[PBE] D024 TiPt3 (space group P63/mmc): ρ = 17.08 g/cm3, E_hull (compound itself excluded from the hull) = -80 meV/atom, energy of cohesion = 6.33 eV/atom, DOS(E_F) = 0.28 per eV per atom
[r2SCAN] B5Ir2RhW2 (space group Imm2): mean atomic volume = 10.6 Å3/atom
[r2SCAN] AlF6LiPb (space group P6_322): mean atomic volume = 13.0 Å3/atom
[HSE06] Br6Hg2Ta (space group P-1): calculated min. direct gap = 1.94 eV
[r2SCAN+rVV10] LiGaS2 (space group Pna21): mean atomic volume = 19.8 Å3/atom [observed: volume 20.01 Å³/atom (diffraction)]
[HSEsol] Ag2SnTe2 (space group R-3m): formation enthalpy = -0.16 eV/atom
[r2SCAN] Ca2CuF2O2 (space group I4/mmm): ρ = 4.09 g/cm3, energy of cohesion = 5.17 eV/atom
[r2SCAN] YCu2As2 (space group I4/mmm): formation enthalpy = -0.62 eV/atom